Calculated properties

ordered Sn0.8Ge0.2Te0.8Se0.2 (R3m); DFT-HSE06; computed VBM–CBM gap 0.35 eV
SrNd2O4 (Fd-3m); DFT-r2SCAN (remark: 4f levels left out); computed VBM–CBM gap 4.10 eV
Lu2O2S (P-3m1); DFT-HSE06; computed VBM–CBM gap 4.18 eV [experimental value: optical gap = 4.48 eV (at an unstated temperature, by diffuse reflectance, on a powder)]
ZnZrNb2O8 (P2); DFT-r2SCAN; computed VBM–CBM gap 3.77 eV
BaMg3TiN4 (Cm); DFT-HSE06; computed VBM–CBM gap 3.33 eV
AgHg2InTe4 (I-42m); DFT-HSE06; computed VBM–CBM gap 0.47 eV
Cs2PtC2 (P-3m1); DFT-HSE06; computed VBM–CBM gap 1.97 eV
LaTmO3 (Pnma); DFT-HSE06 (remark: 4f levels left out); computed VBM–CBM gap 6.45 eV
OsGe2 (C2/m); DFT-r2SCAN; computed VBM–CBM gap 0.00 eV
ordered Sb2Se1.5S1.5 (P21/m); DD-r2SCANH with spin-orbit coupling; computed VBM–CBM gap 1.48 eV [experimental value: Sb2Se1.5S1.5 (alloy, Pnma): band gap = 1.33 eV (nanostructure, optical absorption)]
CdAl4O7 (C2/c); r2SCAN0; computed VBM–CBM gap 6.15 eV
SbSeI (Pnma); HSE06+D3; computed VBM–CBM gap 1.97 eV [experimental value: band gap = 1.7 eV (powder, diffuse reflectance)]
chalcopyrite CuAlS2 (I-42d); DFT-HSE06; computed VBM–CBM gap 3.14 eV [experimental value: band gap = 3.46 eV (chalcopyrite)]
Li2VF4 (Imma); DFT-HSE06; computed VBM–CBM gap 4.52 eV
CuSnIrS4 (P4122); DFT-HSE06; computed VBM–CBM gap 2.05 eV
Cu2GaAlS4 (I-4); an optimally tuned hybrid with spin-orbit coupling; computed VBM–CBM gap 2.89 eV
Mg6TiO8 (Fm-3m); DD-r2SCANH; computed VBM–CBM gap 7.10 eV
ordered Mg0.4Hg0.2Zn0.4Se (I-4m2); r2SCANh; computed VBM–CBM gap 1.95 eV
Ba4P2O (P21/c); HSEsol; computed VBM–CBM gap 1.54 eV
cubic InP (F-43m); DFT-HSE06; computed VBM–CBM gap 1.42 eV [experimental value: band gap = 1.35 eV (cubic (-43m))]
Cs2ZrW3O12 (C2); r2SCAN+rVV10; computed VBM–CBM gap 3.36 eV [experimental value: CsZr0.5W1.5O6 (alloy, Fd-3m): band gap = 3.5 eV (diffuse reflectance)]
Y2CrSbO7 (Imma); DFT-HSE06; computed VBM–CBM gap 3.50 eV
NaAgGa2O4 (Pc); DFT-HSE06; computed VBM–CBM gap 2.60 eV